{"formula": "chalcopyrite silver aluminum ditelluride", "case": "Sn_Al, 25% Sn doping", "xc": "r2SCAN", "unit cell dimension a [Å]": 6.426, "c lattice constant [Å]": 12.42, "average distance from the dopant site to its 4 nearest neighbors [Å]": 2.921, "lattice volume change on a per-atom basis [%]": 4.338}
{"formula": "Hf3ZrO8", "sg": "No. 25", "xc": "rSCAN", "calculated maximum bandgap in the neighbourhood of the Fermi energy [eV]": 4.915, "calculated energy of the lowest unoccupied state relative to the highest occupied state [eV]": 4.915}
{"formula": "TaW6", "sg": "C2/m", "xc": "SevenNet-0 (machine-learned potential)", "atomic volume [A^3/atom]": 16.4}
{"formula": "InCu3O2 (0001)", "sg": "No. 166", "case": "d_slab = 9.8 Å", "xc": "PBE", "CBM depth below vacuum [eV]": 4.23}
{"formula": "Ga6Te3Se2S", "case": "2D sheet", "xc": "PBE", "remark": "doubtful", "IP [eV]": 5.57}
{"formula": "HfZrO4", "sg": "Pc", "case": "neutral O vacancy (site 2 of 4), 24-atom cell", "xc": "HSEsol", "calculated maximum bandgap in the neighbourhood of the Fermi energy [eV]": 3.378, "calculated energy of the lowest unoccupied state relative to the highest occupied state [eV]": 1.759}
{"formula": "Si7Ge5N16", "sg": "No. 1", "case": "Sb_Ge (site 1 of 5), sublattice concentration 1/5", "xc": "PBE+D3", "cell spin magnetic moment [Bohr magnetons]": 1, "largest local spin magnetic moment μ_spin [Bohr magnetons]": 0.468}
{"formula": "W2MoN3", "sg": "P-6m2", "case": "(11-20) surface, 4.3 Å film", "xc": "r2SCAN", "remark": "doubtful: it includes the strain energy of another functional's geometry", "specific surface energy [J/m²]": 2.15}
{"formula": "Ga5AsSb4 (010)", "sg": "No. 8", "case": "d_slab = 4.3 Å", "xc": "PET-OMat-S (machine-learned potential)", "specific surface energy [J/m²]": 0.38}
{"formula": "Pd2TeSe3", "sg": "No. 7", "case": "Se_Te^0, calculated in a cell of 24 atoms", "xc": "r2SCAN+rVV10", "DOS near EF (about ±0.4 eV) [states/eV per atom]": 0.568}
{"formula": "NbZrO4", "sg": "No. 115", "case": "Sc_Nb, -2.4% biaxial strain in the (001) plane, 1/4 doping", "xc": "PBE", "remark": "doubtful: it includes the strain energy of another functional's geometry", "substitutional energy [eV]": -4.56}
{"formula": "NaGa4", "sg": "I4/mmm", "xc": "PBEsol", "atomic volume [A^3/atom]": 19.9, "measured": "volume = 20.17 Å³/atom (diffraction)"}